[r2SCAN] IrRu2TaO8 (Imm2), under 10 GPa pressure: calculated Eg = 0.0 eV
[PET-MAD-S 1.6 (machine-learned potential)] FeAsS (P21/c), +2% biaxial strain in the (100) plane: mean atomic volume = 15 Å^3/atom [measured: unstrained FeAsS (P21/c): volume 14.62 Å³/atom (diffraction)]
[PET-OMat-S (machine-learned potential)] PbSi (F-43m) (remark: without LO-TO splitting): maximum zone-center phonon frequency (no LO-TO splitting) = 274 cm^-1
[PBE] IrFeP (Amm2), under biaxial strain of -2% in the (001) plane (remark: doubtful): DOS near EF (about ±0.2 eV) = 0.343 states/eV per atom, near-EF spin polarization = -58.69 %
[PET-MAD-S 1.6+D3(BJ) (machine-learned potential)] potassium yttrium tetrafluoride (R-3m): formation energy = -4.1 eV atom⁻¹
[r2SCAN+rVV10] Ga3P2As (P3m1): calculated Eg = 1.6 eV
[PBEsol] rocksalt cadmium selenide, ε_[111] = +2.4%, uniaxial: average Fermi velocity = 4.340 10⁵ m/s, strain-induced change in total energy = 2.469 meV per atom, σ_uniaxial (tensile > 0) = 1.532 GPa
[PET-OMat-S (machine-learned potential)] Sc2YN3 (Cmcm), -2.25% [010] uniaxial strain, lateral dimensions fixed: strain-induced change in total energy = 5.036 meV per atom, σ_uniaxial (tensile > 0) = -4.834 GPa
[LDA] m-hafnia (remark: doubtful: it includes the strain energy of another functional's geometry): formation energy = -3.9 eV atom⁻¹ [measured: formation enthalpy -1113 kJ/mol, or -3.8457 eV/atom (monoclinic, 298 K)]
[PBE] TaMo2 (I4/mmm): formation energy = -0.2 eV atom⁻¹
[PBEsol] HfW4CN4 (R3m) (remark: doubtful): c-axis lattice parameter = 37.29 angstrom
[LDA] AgAs2 (Pnnm) (remark: doubtful: it relaxed to a cell whose proportions differ from the given one's by over 8%): DOS near EF (about ±0.2 eV) = 0.327 states/eV per atom, Voigt–Reuss–Hill shear modulus = 16.43 GPa, Young's modulus (Voigt–Reuss–Hill average) = 45.57 GPa, isotropic Poisson ratio (VRH) = 0.387, polycrystalline P-wave velocity = 3.588 km s⁻¹, transverse sound velocity vt of the polycrystalline aggregate = 1.543 km s⁻¹
[PBE] GeSi8C (Imm2), shear strain of +2.25% between the [010] and [100] directions: strain-induced change in total energy = 1.398 meV per atom, tangential stress = 1.105 GPa
[SevenNet-l3i5 (machine-learned potential)] Ti2SnPb3O9 (P4mm) (remark: without LO-TO splitting): maximum zone-center phonon frequency (no LO-TO splitting) = 884 cm^-1
[PBEsol] Ge2N2O (Cmc2_1): electron band mass = 0.32 mₑ
[PBEsol] Al4Sr (I4/mmm), under biaxial strain of +1.5% in the (110) plane: DOS near EF (about ±0.2 eV) = 0.272 states/eV per atom, strain-induced change in total energy = 3.727 meV per atom, mean in-plane stress σ∥ (positive = tensile) = 1.831 GPa
[HSE06@PBE] tin disulfide, isolated sheet: electron affinity = 4.9 eV
[GW (G0W0@PBE)] orthorhombic perovskite BTO: calculated Eg = 4.0 eV [measured: BaTiO3 (perovskite, P4mm): band gap 3.3 eV (approximate)]
[LDA] HfZrSrBaO6 (Pmmm): formation energy = -3.7 eV atom⁻¹
[EAM (force field)] Cu5Ni (C2/m), under biaxial strain of -2.25% in the (001) plane: strain-induced change in total energy = 11.88 meV per atom, mean in-plane stress σ∥ (positive = tensile) = -7.678 GPa
[LAK] Al2Hf5C3 (R-3m): calculated Eg = 0.0 eV
[PBEsol] Al2Zr4CN (P-3m1), under biaxial strain of +2.4% in the (0001) plane: strain component in the direction normal to (0001) = -1.632 %
[PBE] L10 platinum manganese: DOS near EF (about ±0.4 eV) = 0.527 states/eV per atom, maximum atom-resolved spin moment = 3.624 μ_B [measured: ordered moment 4.3 μB (tetragonal, for Mn, 290 K)]
[PBEsol] Ni2AuCoSi4 (Pm), under biaxial strain of -2% in the (001) plane (remark: doubtful): strain-induced change in total energy = 9.226 meV per atom